Simulation summary

## Ti6CoSe2 (P-62m)
DFT (PBEsol) results
resistivity at 300 K: 51.5 μΩ cm

## Cu2HgSiSTe2Se (Cm)
r2SCAN meta-GGA results
lowest optical phonon at the zone centre (negative if imaginary): 22.44 cm⁻¹

## Pt8NiAu (P4/m)
HSE06 hybrid DFT results
remark: doubtful
volume: 15.2 Å³/atom

## TiNiSi4 (P4/mmm), -0.8% biaxial strain in the (100) plane
SCAN+rVV10 results
volume: 14.3 Å³/atom

## RbCu2VS4 (Ama2), +4.5% shear strain between [100] and [010]
HSE06 hybrid DFT results
lowest optical phonon at the zone centre (negative if imaginary): 39.76 cm⁻¹

## Ba3SiS5 (I4/mcm)
DFT (PBEsol) results
volume: 25.8 Å³/atom
experimental value: Ba3SiS5 (Pnma): volume = 27.44 Å³/atom (diffraction)

## carbon (C) (Fd-3m), -2.4% uniaxial strain along [111]
r2SCAN meta-GGA results
volume: 5.5 Å³/atom
experimental value: unstrained C (Fd-3m): volume = 5.67 Å³/atom (313 K, diffraction)

## Sn2Ge3S2Se3 (R3m), at 1 GPa
HSE06 hybrid DFT results
calculated smallest direct gap: 0.418 eV

## YGaO3 (R32)
r2SCAN meta-GGA results
formation energy: -2.82 eV/atom

## Ti4CuAg (P4/mmm)
EAM (force field) results
volume: 16.8 Å³/atom

## YPdP (F-43m)
DFT (PBEsol) results
lowest optical phonon at the zone centre (negative if imaginary): 180.5 cm⁻¹
birefringence (extraordinary less ordinary index): 0.000

## AlB4N5 (I-4m2)
HSE06 hybrid DFT results
formation energy: -1.13 eV/atom

## BeMn3Te4 (P3m1)
r2SCAN meta-GGA results
remark: not the ground state
density: 4.751 g/cm³
mean distance to the nearest neighbour: 2.645 Å
lattice constant a: 4.348 Å
lattice constant c: 14.60 Å
mean distance from the Mn site to its 4 nearest neighbours: 2.730 Å

## Gd2MnCo2 (Immm)
r2SCAN meta-GGA results
remark: not the ground state
longitudinal speed of sound in a polycrystal: 3.358 km/s
transverse speed of sound in a polycrystal: 1.447 km/s
elastic Debye temperature: 182.9 K

## ZrNbMo2Ge2 (P4mm)
DFT (PBEsol) results
formation energy: -0.44 eV/atom

## Ca2LaRuO6 (P-1)
HSE06 hybrid DFT results
remark: not the ground state
lowest optical phonon at the zone centre (negative if imaginary): 83.07 cm⁻¹